α-LiGaO<sub>2</sub> (11-20), 8.7 Å film | optB88-vdW | valence band maximum below the vacuum level 6.14 eV
HfZrS<sub>2</sub>Se<sub>2</sub> (C2/m), freestanding sheet, 2 layers | DFT-LDA | valence band maximum below the vacuum level 5.86 eV
Ga<sub>3</sub>AlAs<sub>4</sub> (11-20) (P3m1), 8.0 Å film | DFT (PBEsol) | valence band maximum below the vacuum level 5.30 eV
GaAl<sub>4</sub>As<sub>5</sub> (11-20) (R3m), 8.1 Å film | MACE-MPA-0 (machine-learned potential) | surface energy γ 0.63 J m⁻²
SnGeBi<sub>4</sub>Te<sub>8</sub> (C2/m), freestanding sheet, 1 layer | rev-vdW-DF2 | nearest-neighbor distance averaged over all atoms 3.057 Å | z<sub>max</sub> − z<sub>min</sub> of the atomic positions 11.22 Å | lattice parameter along the a axis 4.374 Å | unit cell dimension b 7.591 Å
GeSi<sub>3</sub> (001) (C2/m), 13.4 Å film, hydrogen-capped | DFT (r2SCAN) | electron affinity (EA) 3.68 eV
VNbS<sub>4</sub> (Cmmm) | DFT (PBE) | density of states within about 0.4 eV of the Fermi energy 0.657 states/eV per atom
Sn<sub>2</sub>S<sub>3</sub>Te (Pmc2<sub>1</sub>) | DFT-LDA | formation energy from the elements -0.45 eV per atom
WMoS<sub>2</sub>Te<sub>2</sub>, freestanding sheet | DFT (PBEsol) | hole effective mass (harmonic mean over directions) 3.888 m₀
Mn<sub>2</sub>CuAuIn<sub>8</sub> (P422) | DFT (PBE) (remark: not the ground state) | formation energy from the elements 0.02 eV per atom
MgCePd (P-62m) | DFT (PBEsol) | lattice parameter along the a axis 7.487 Å | c-axis length 4.037 Å; vs expt.: a = 7.673, c = 4.104 Å (X-ray diffraction)
Cs2AlGaS4 (C2) | DFT (PBEsol) | longitudinal wave speed c<sub>L</sub> in a polycrystal 2.854 km s⁻¹ | shear sound speed (polycrystalline) 1.563 km s⁻¹ | elastic Debye temperature θ<sub>D</sub> 166.7 K
LiAsSe<sub>2</sub> (110) (C2/m), 16.3 Å film | DFT (r2SCAN) (remark: doubtful: it includes the strain energy of another functional's geometry) | surface energy γ 0.09 J m⁻²
Sb<sub>2</sub>TeSe<sub>2</sub>, freestanding sheet | HSE06@PBE | electron affinity (EA) 4.07 eV
MgHgSeTe (11-20) (R3m), 8.9 Å film | SevenNet-0 (machine-learned potential) | surface energy γ 0.20 J m⁻²
Sr<sub>8</sub>GaHg<sub>7</sub> (Fd-3m), far pair | PET-MAD-S 1.6 (machine-learned potential) | binding energy E<sub>b</sub> of the defect pair (negative for attraction) 0.005 eV
LiLa2TaO6 (P21/c) | SevenNet-l3i5 (machine-learned potential) | volume per atom 13.3 Å3/atom
Heusler LiAg<sub>2</sub>Sn (110), 4.6 Å film | PET-MAD-S 1.6 (machine-learned potential) | surface energy γ 0.64 J m⁻²
PdNiSi2 (P21/m) | DFT (r2SCAN) | density of states within about 0.4 eV of the Fermi energy 0.300 states/eV per atom
W2Mo (C2/m), (100) surface, 14.3 Å film | DFT (PBE) | nearest-neighbor distance averaged over all atoms 2.698 Å | distance between the top and bottom atomic planes of the slab 12.41 Å | minimum distance between any two atoms 2.646 Å
CaSn (010) (Cmcm), 5.6 Å film | DFT (PBEsol) | density of states within about 0.2 eV of the Fermi energy 0.435 states/eV per atom
Cd<sub>3</sub>ZnTe<sub>2</sub>Se<sub>2</sub> (Cmm2) | DFT-LDA | lattice parameter along the a axis 8.628 Å | unit cell dimension b 8.691 Å | c-axis length 6.098 Å
theta-Al<sub>2</sub>O<sub>3</sub> (001), 10.9 Å film | DFT (PBEsol) | electron affinity (EA) 3.79 eV; vs expt.: Al2O3 (phase not stated): electron affinity = 1.92 eV
HfZrO4 (P21/m), (010) surface, 7.1 Å film | DFT (r2SCAN) (remark: doubtful: it includes the strain energy of another functional's geometry) | surface energy γ 1.25 J m⁻²